PBEsol predicts that cubic Li6Bi2SC4O16 in Fd-3, no. 203 has a formation energy from the elements of -1.61 eV/atom.

r²SCAN predicts that tetragonal Ta-Pd compound TaPd in P4/nmm, no. 129 (-2% uniaxial strain parallel to [100]) has a theoretical VBM–CBM gap of 0.00 eV.

PBEsol gives tetragonal NaV2S2O in P4/mmm, no. 123 a net magnetization of 0.00 μB/atom.

vdW-DF2 predicts that monoclinic BiSb3As4Te4 in Cm, no. 8 has a theoretical VBM–CBM gap of 0.00 eV.

PBEsol gives rhombohedral Fe-Co compound FeCo in R-3m, no. 166 a mean atomic volume of 10.7 Å³/atom. When FeCo (Pm-3m) is measured, the volume is 11.66 Å³/atom (diffraction).

PBEsol gives tetragonal BaSnZrTiO6 in P4mm, no. 99 (-2.25% biaxial strain in (001), no Poisson relaxation) a harmonic mean of the directional hole effective masses of 0.639 mₑ, an E_strain of 16.04 meV/atom and an average in-plane stress (σ_xx + σ_yy)/2 (tensile > 0) of -8.357 GPa.

r²SCAN gives orthorhombic Ti-Cd compound Ti5Cd3 in Cmmm, no. 65 a mean atomic volume of 18.1 Å³/atom.

LDA gives cubic Nd3GeN in Pm-3m, no. 221 a density of electronic states g(E) within roughly 0.2 eV on either side of the Fermi level of 5.577 states/eV per atom, a spin polarization ratio near the Fermi energy of 94.28 % and a largest atomic spin magnetic moment of 3.286 μ_B.